1. NbC in P-6m2: PET-OMAD-S (machine-learned potential) mean atomic volume 11.3 Å³/atom; vs observed: NbC (Fm-3m): volume = 11.16 Å³/atom (diffraction)